Calculated properties

r2SCAN gives a random solid solution of Ta0.722V0.278Si2 [P6_222] an average volume per atom of 14 Å3/atom.
r2SCAN predicts that a random solid solution of Cr1.5Fe1.5C [Pnma] has an average volume per atom of 10 Å3/atom.
r2SCAN+rVV10 gives VOTe [Pmmn] an average volume per atom of 18 Å3/atom.
r2SCAN+U predicts that Cu3Fe4V6O24 [P1] has an average volume per atom of 12 Å3/atom. In the lab, Cu3Fe4V6O24 (P-1) shows a volume of 12.48 Å³/atom (diffraction).
r2SCAN gives cubic ZnO2 an average volume per atom of 10 Å3/atom.
r2SCAN predicts that a random solid solution of Ba1.5Sr0.5ZnWO6 [Fm-3m] has an average volume per atom of 13 Å3/atom.
r2SCAN+rVV10 predicts that Bi2SnS4 [R-3m] has an average volume per atom of 26 Å3/atom.
r2SCAN gives a random solid solution of Zr2Se0.5S0.5 [Pnnm] an average volume per atom of 19 Å3/atom.
r2SCAN gives MnCN2 [R-3m] an average volume per atom of 11 Å3/atom.
r2SCAN predicts that a random solid solution of MgSiP1.267As0.733 [I-42d] has an average volume per atom of 22 Å3/atom.
r2SCAN predicts that a random alloy of Mo1.5W0.5B [I4/mcm] (remark: The cell didn't keep the structure that is given, since the atoms of one kind of site moved 0.18 Å together, so its values are those of a distorted form) has an average volume per atom of 12 Å3/atom.
r2SCAN predicts that a random alloy of Bi2O2.25S0.75 [P21/c] (remark: The cell didn't keep the structure that is given, since its atoms moved up to 1.2 Å from their sites, so its values are those of a distorted form) has an average volume per atom of 20 Å3/atom.
r2SCAN+U predicts that La2NiPtO6 [P2_1/c] has an average volume per atom of 12 Å3/atom.
r2SCAN gives a random solid solution of Nb2.5V2.5Se4 [I4/m] an average volume per atom of 18 Å3/atom.
r2SCAN predicts that a random solid solution of Mn0.25Fe0.75CoP [Pnma] has an average volume per atom of 11 Å3/atom.
r2SCAN predicts that a random solid solution of ZrGe0.5Si1.5 [Cmcm] has an average volume per atom of 17 Å3/atom.